C2H6AlCl3Te (Pbcm): calculated and measured properties

### Volume
| source | value | notes |
|---|---|---|
| expt. | 16.57 Å³/atom | 100 K, diffraction |
| r²SCAN+rVV10 | 15.96 Å³/atom | calculated |